When Ni₆PtCo₃Fe₂ (Pm, #6) (ε_biax = -2% in the (010) plane) is calculated with SevenNet-0 (machine-learned potential), the V/N is 11.2 Å³/atom.
When Ni2InBi (Pmn21) is calculated with PET-OMat-S (machine-learned potential), the V/N is 17.8 Å³/atom.
When Nb₂HfN₃ (P2/m, #10) (at 10 GPa) is calculated with PET-OMat-S (machine-learned potential), the V/N is 10.9 Å³/atom.
When ZnHgMgTe₃ (C222₁, #20) is calculated with SevenNet-l3i5+D3(BJ) (machine-learned potential), the V/N is 32.1 Å³/atom.
We ran DFT-PBEsol on IrGdSi₃ (I4mm, #107) and found that its V/N is 17.0 Å³/atom.
As measured, NiFe (P4/mmm) has a volume of 11.49 Å³/atom (diffraction). When NiFe (R-3m) is calculated with PET-OMat-S (machine-learned potential), the V/N is 11.2 Å³/atom.
We ran PET-OMat-S (machine-learned potential) on V₂ZrHf₂O₁₀ (R3m, #160) and found that its V/N is 10.3 Å³/atom.
We ran DFT-PBE on CuPt-ordered InP₀.₅As₀.₅ and found that its V/N is 28.0 Å³/atom.
When PtHfSe₄ (P2/m, #10) (ε_biax = -2.4% in the (100) plane) is calculated with PBE+D3(BJ), the V/N is 21.8 Å³/atom.
We ran DFT-PBE on NiKRbSb₂ (Cmcm, #63) and found that its V/N is 33.2 Å³/atom.
We ran DFT-PBEsol on Co₂PdFe (I4/mmm, #139) (ε_biax = -1.2% in the (001) plane) and found that its V/N is 11.7 Å³/atom.
When AuSi₂N₃ (Cmc2₁, #36) (ε_biax = +2.4% in the (100) plane) is calculated with DFT-PBEsol, the V/N is 11.5 Å³/atom.